First-principles data

Experiment gives HfTiO4 (orthorhombic alpha-PbO2 type, disordered, Pbcn) a formation enthalpy of -2034 kJ/mol (powder, 298 K, oxide-melt solution calorimetry with tabulated oxide enthalpies). According to DFT-PBE, HfTiO4 (space group C2/m) (remark: doubtful: it includes the strain energy of another functional's geometry) has a formation energy of -3.3 eV per atom. As measured, SnO2 (tetragonal, P42/mnm) has a formation enthalpy of -580.7 kJ/mol (298 K). According to vdW-DF-cx, SnO2 (space group C222_1) (remark: doubtful: it includes the strain energy of another functional's geometry) has a formation energy of -1.1 eV per atom.